Simulation summary

1. YMg$_3$Pd$_2$ (P6/mmm, hexagonal): r2SCAN meta-GGA mean atomic volume 20.0 Å³ per atom
2. Y$_3$Pd$_2$Cu$_4$ (C2/m, monoclinic): r2SCAN meta-GGA mean atomic volume 18.8 Å³ per atom
3. KLi$_3$Pa$_4$O$_{12}$ (Im-3, cubic): r2SCAN meta-GGA mean atomic volume 13.8 Å³ per atom
4. K$_3$ErCl$_6$ (P2$_1$/c, monoclinic): r²SCAN+rVV10 mean atomic volume 28.6 Å³ per atom; vs observed: volume = 29.79 Å³/atom (diffraction)